Simulation summary

formula  space group  system  theory  remark  result  experiment
ScZn2Se3F  P-6m2  under 8 GPa pressure  DFT-PBEsol  -  volume 15.9 Å³/atom  -
ordered MgSn0.5Ge0.5N2  Pc  ε_biax = +1% in the (001) plane  DFT-PBEsol  -  lattice constant a 5.383 Å; lattice constant b 5.770 Å; lattice constant c 8.573 Å; density 4.735 g/cm³; mean distance to the nearest neighbour 1.948 Å; shortest distance from N to its first shell of neighbours 1.873 Å  -
LiNCO  R3m  -  PET-OMAD-S (machine-learned potential)  -  volume 10.7 Å³/atom  -
ZnGeS3  R3m  -  rev-vdW-DF2  -  volume 19.6 Å³/atom  -
Ta3Mn3Sn2  P-6m2  -  DFT-PBEsol  -  net moment 0.66 μB/atom  -
Hf2CoPtSi4  Pm  ε_biax = +4.5% in the (001) plane  MACE-MPA-0 (machine-learned potential)  doubtful: it relaxed to a cell whose proportions differ from the given one's by over 8%  volume 16.4 Å³/atom  -
Sc5GaN6  C2/m  -  DFT-PBE  -  mean electron mass 0.28 m_e  -
Ti3MoSi3Ge  Pm  -3% [100] uniaxial strain  DFT-r2SCAN  -  theoretical band gap 0.00 eV  -
Au2Pb  Fd-3m  -  MACE-MPA-0 (machine-learned potential)  without LO-TO splitting  top optical phonon 149 cm-1  -
Nb2O5 (niobium pentoxide)  Pmm2  ε_biax = +4.5% in the (001) plane  DFT (LDA)  -  hole mass (harmonic mean over directions) 1.960 m_e  -
ordered HgSe0.5Te0.5  P-4m2  -  DFT-PBE  -  density 7.463 g/cm³; mean distance to the nearest neighbour 2.774 Å; lattice constant a 4.580 Å; lattice constant c 6.446 Å; mean distance from the Hg site to its 4 nearest neighbours 2.801 Å  -
ordered AlP0.25As0.75  R3m  -  PET-OMAD-S (machine-learned potential)  -  energy of formation -0.46 eV/atom  -
CuTlSe2  I-42d  +0.75% biaxial strain in the (001) plane  DFT-PBEsol  -  energy relative to the unstrained cell 0.442 meV/atom; mean in-plane stress, positive in tension 0.398 GPa  -
ZrNbF6  Fm-3m  ε_biax = -1% in the (111) plane  DFT-PBE  -  density of states within about 0.2 eV of the Fermi level 1.084 states/eV per atom; energy relative to the unstrained cell 0.313 meV/atom; mean in-plane stress, positive in tension -0.226 GPa  -
Ni6SbS2  I4mm  -  DFT-PBE  -  volume 13.4 Å³/atom  -
Ti4GeSi7  C2  +3% uniaxial strain along [001]  DFT-r2SCAN  -  lattice constant a 8.502 Å; lattice constant b 8.279 Å; lattice constant c 4.954 Å; density 4.388 g/cm³; mean distance to the nearest neighbour 2.537 Å; shortest distance from Si to its first shell of neighbours 2.504 Å  -
chalcopyrite AgGaS2  I-42d  -2% biaxial strain in the (001) plane  DFT-PBE  -  mean electron mass 0.14 m_e  -
ordered Cd0.5Zn0.5S0.5Se0.5  Pmm2  under 1 GPa pressure  PBE+D3(BJ)  -  hole mass (harmonic mean over directions) 0.254 m_e  -
LuS (lutetium monosulfide)  F-43m  -  WC  -  density of states within about 0.2 eV of the Fermi level 0.507 states/eV per atom; mean Fermi velocity 5.888 10⁵ m/s  -
NiAs-type AuSn  -  +2% [1-100] uniaxial strain, lateral dimensions fixed  DFT-PBE  -  theoretical band gap 0.00 eV  unstrained AuSn (B8_1, P63/mmc): band gap 0 eV (a metal, no gap)
alpha-Ti  P63/mmc  -0.8% biaxial strain in the (0001) plane  DFT-PBE  -  volume 17.2 Å³/atom  unstrained Ti (P63/mmc): volume 17.64 Å³/atom (diffraction)
CuGaO2 (copper gallium oxide)  P63/mmc  using the CuInO2 cell parameters  DFT-PBEsol  -  elastic constant C11 40.65 GPa; elastic constant C12 50.88 GPa; elastic constant C13 26.58 GPa; elastic constant C33 249.8 GPa; elastic constant C44 35.74 GPa  -
PbHfS3  Pm-3m  using the PbVS3 cell parameters  DFT-PBEsol  doubtful: the gap is so narrow that the bands may be crossed or inverted  theoretical band gap 0.12 eV  -
HfNiSi2  Pmn21  +0.75% [100] uniaxial strain  DFT-PBE  -  lattice constant a 3.895 Å; lattice constant b 5.669 Å; lattice constant c 5.164 Å; density 8.544 g/cm³; mean distance to the nearest neighbour 2.467 Å; shortest distance from Ni to its first shell of neighbours 2.380 Å  -
BiFeS3  R3m  under 8 GPa pressure  DFT-PBEsol  -  lattice constant a 6.313 Å; lattice constant c 7.346 Å; density 7.093 g/cm³; mean distance to the nearest neighbour 2.262 Å; shortest distance from Fe to its first shell of neighbours 2.165 Å; longest distance from Fe to its first shell of neighbours 2.294 Å  -
NiSi2  Fm-3m  +2% uniaxial strain along [111]  GFN1-xTB (tight binding)  -  energy relative to the unstrained cell 0.120 meV/atom; uniaxial stress, positive in tension 0.344 GPa  -
NiSc2O4  I4/mmm  -  r2SCAN+rVV10  -  density of states within about 0.2 eV of the Fermi level 0.093 states/eV per atom; spin polarisation near the Fermi level -3.20 %; largest spin moment on one atom 1.580 μB  -
BiSbSeTe2  -  2D sheet  DFT-PBE  doubtful  electron affinity 4.35 eV  -
BaSrZrTiO6  Pmm2  +1.5% uniaxial strain along [001]  DFT-PBEsol  -  mean electron mass 0.63 m_e  -
CrCoB2  Pmn21  -  DFT-PBEsol  -  energy of formation -0.45 eV/atom  -
ordered MoS0.5Se1.5  -  2D sheet  WC  doubtful  electron affinity 4.05 eV  -
ordered Mg0.125Cd0.25Zn0.625S  P3m1  -  SevenNet-0 (machine-learned potential)  -  shear modulus (Hill average) 23.46 GPa; Young's modulus (Hill average) 62.45 GPa; elastic constant C11 94.22 GPa; elastic constant C12 47.71 GPa; elastic constant C13 40.31 GPa; elastic constant C33 109.5 GPa  -